Calculated properties

| Formula | Space group | System | measured | Method | Remark | Calculated smallest direct gap [eV] |
|---|---|---|---|---|---|---|
| AlP | - | (110) thin film, slab thickness of about 8 Å | - | HSE | - | 2.568 |
| ceria (CeO2) | - | - | smallest direct gap 3.27 eV (cubic fluorite, powder, UV-vis absorption) | HSE | - | 3.745 |
| GeSb2S2Te2 | R3m | atomically thin sheet, layer count 1 | - | HSE | - | 0.938 |
| corundum-type Ga2O3 | - | (0001)-oriented surface, film 4.5 angstroms in thickness | bulk Ga2O3 (α (corundum), R-3c): smallest direct gap 5.3 eV | revPBE | - | 2.397 |
| CuBiTeSe | Pmc21 | (010) surface, 13.1 Å film | - | GGA-PBE | - | 0.326 |
| ScCu2InO4 | C2/m | - | - | HSEsol | - | 2.675 |
| WMoS4 | Cm | sheet, 1 layer | bulk Mo0.5W0.5S2 (alloy, P63/mmc): smallest direct gap 1.86 eV (300 K, A exciton transition energy, exciton binding not added) | LDA | - | 1.798 |
| monoclinic KO3Cl | P21/m | (010)-oriented surface, film 11.2 angstroms in thickness | bulk KO3Cl (P21/m): band gap 8.0 eV (reflection and photoemission yield spectra) | r²SCAN | - | 5.761 |
| InGa2N3 | Cmc21 | (100) surface, 14.9 Å film | - | GGA-PBEsol | - | 1.175 |
| wolframite-type ScNbO4 | P2/c | (001) surface, 10.1 Å film | ScNbO4 (P2/c): optical gap 4.8 eV (from a fit with excitons, not a Tauc plot, at room temperature, by diffuse reflectance, on a powder) | HSE | - | 4.578 |
| ordered In0.25Ga0.25Al0.5N | P3m1 | (11-20)-oriented surface, film 4.9 angstroms in thickness | - | HSE06@PBE | - | 2.079 |
| ordered In0.5Ga0.5Se | Cm | atomically thin sheet, 2L | - | r²SCAN+D3(BJ) | - | 1.635 |
| Ge5Si | I-4m2 | - | - | PBE0@PBE | - | 1.243 |
| LiBaBi | P-6m2 | (11-20)-oriented surface, film 12.1 angstroms in thickness | - | HSE | - | 0.445 |
| ordered Rb0.5K0.5Cl | P4/mmm | (110)-oriented surface, film 13.1 angstroms in thickness | - | HSE06@PBE | - | 6.006 |
| alpha-GeTe | R3m | (11-20)-oriented surface, film 8.3 angstroms in thickness | - | PBE0@PBE | - | 1.619 |
| PbSn4Se5 | I4/mmm | (100)-oriented surface, film 8.5 angstroms in thickness | - | LDA | - | 0.664 |
| t-HfO2 | - | (100)-oriented surface, film 9.0 angstroms in thickness | bulk HfO2 (phase not stated): smallest direct gap 5.9 eV | HSE06@PBE | - | 4.931 |
| C4Si | R-3m | - | - | GGA-PBE | - | 2.877 |
| HfSSe | C2/m | sheet, 2 layers | - | PBE+D3(BJ) | - | 0.565 |
| KNaTe | Pnma | - | - | MS2 | - | 2.548 |
| Na3As-type Na3Sb | - | (0001)-oriented surface, film 4.8 angstroms in thickness | Na3Sb (hexagonal, P63/mmc): band gap 1.1 eV (n-type photocathode) | HSE06@PBE | - | 1.097 |
| ordered In0.5Al0.5P | P3m1 | (11-20)-oriented surface, film 18.0 angstroms in thickness | In0.5Al0.5P (alloy, F-43m): smallest direct gap 2.61 eV (film, 6e+17 carriers per cm³, p-type cladding layer in laser structure, photoreflectance) | GGA-PBEsol | - | 1.544 |
| SrCaTe2 | P4/mmm | (110) surface, 9.7 Å film | - | GGA-PBEsol | - | 1.696 |
| SnBiSbSe4 | R3m | sheet, 1 layer | - | rVV10 | - | 0.884 |
| ordered Sn0.25Ge0.75Se | P21/m | atomically thin sheet, 2L | - | rev-vdW-DF2 | - | 1.091 |
| CsTlClI | P4mm | (110) surface, 13.7 Å film | - | GGA-PBEsol | - | 2.872 |
| BaHCl | - | (100) thin film, approx. thickness 9 Å, Pb instead of the outermost Ba | - | PBE0@PBE | - | 3.741 |
| alpha-As2Te3 | C2/m | (100)-oriented surface, film 7.0 angstroms in thickness | bulk As2Te3 (monoclinic, C2/m): band gap 1.0 eV (0 K) | HSE06@PBE | - | 1.188 |
| orthorhombic InS | Pnnm | - | smallest direct gap 2.58 eV (orthorhombic, single crystal, 10 K, optical absorption) | rSCAN | doubtful: it relaxed to a cell whose proportions differ from the given one's by over 8% | 2.187 |
| ordered Sc0.5In0.5N | P4/mmm | - | - | GGA-PBEsol | - | 0.656 |
| InSe | R3m | - | smallest direct gap 1.35 eV (rhombohedral) | r²SCAN+rVV10 | - | 0.702 |